Simulation summary

At the G0W0 with spin-orbit coupling level, ordered Ga$_{0.5}$Al$_{1.5}$Te$_3$ (P1) shows a theoretical band gap of 1.86 eV.
At the DFT (r2SCAN) level, Na$_2$CaGeO$_4$ (Pmn2$_1$) shows a theoretical band gap of 3.86 eV.
At the DD-r²SCANH level, B$_3$ON$_2$F (P2$_1$2$_1$2$_1$) shows a theoretical band gap of 7.98 eV.
At the HSEsol level, strontium zinc oxide (SrZnO$_2$) (Pnma) shows a theoretical band gap of 3.92 eV. In the lab, SrZnO2 (Pnma) shows a band gap of 3.95 eV (nanostructure, optical absorption edge).
According to hybrid DFT (HSE06), Zr$_3$In$_2$N$_2$ (R$\bar{3}$m) has a theoretical band gap of 0.00 eV.
According to hybrid DFT (HSE06), LiSb(BO3)2 (R-3) has a theoretical band gap of 5.87 eV.
According to DD-r²SCANH, Dy3Sc2Ga3O12 (Ia-3d) (remark: 4f levels left out) has a theoretical band gap of 6.64 eV.
At the hybrid DFT (HSE06) level, RbInO$_2$ (Pbca) shows a theoretical band gap of 3.35 eV.
At the r²SCAN+rVV10 level, CsLa$_7$Al$_4$Si$_4$As$_2$Te$_2$ (R$\bar{3}$m) shows a theoretical band gap of 0.00 eV.
At the hybrid DFT (HSE06) level, SrSeO3 (P21/c) shows a theoretical band gap of 5.90 eV.
At the r²SCANh level, AuTi$_2$Ta(PO$_4$)$_6$ (R3) shows a theoretical band gap of 2.62 eV.
At the r²SCAN+rVV10 level, ordered ZnSn$_{0.5}$Si$_{0.5}$N$_2$ (Pmn2$_1$) shows a theoretical band gap of 1.60 eV.
At the DFT (r2SCAN) level, BaCdO (P4/nmm) shows a theoretical band gap of 0.00 eV.
At the hybrid DFT (HSE06) level, orthorhombic tin tungstate shows a theoretical band gap of 1.92 eV. Experimentally, it has a band gap of 1.7 eV (α (orthorhombic), indirect, approximate).
According to r²SCAN+U, BaTi$_4$O$_6$ (P4/mmm) has a theoretical band gap of 0.23 eV.
At the r²SCANh level, Ca3Ag8PdV16O48 (P4) shows a theoretical band gap of 2.47 eV.